fluorite-type strontium chloride (Fm-3m) / PET-OMat-S (machine-learned potential) / V/N 29.1 Å³ per atom [measured: volume = 28.23 Å³/atom (diffraction)]
fluorite-type mercury(II) fluoride, under uniaxial strain of -0.8% in the [111] direction / r2SCAN / V/N 14.3 Å³ per atom [measured: unstrained HgF2 (Fm-3m): volume = 14.17 Å³/atom (diffraction)]
BN (boron nitride) (F-43m) / PET-OMat-S+D3(BJ) (machine-learned potential) / V/N 5.9 Å³ per atom [measured: volume = 5.91 Å³/atom (diffraction)]
RhGa (P213) / PET-OMAD-S (machine-learned potential) / V/N 13.8 Å³ per atom [measured: RhGa (Pm-3m): volume = 13.55 Å³/atom (diffraction)]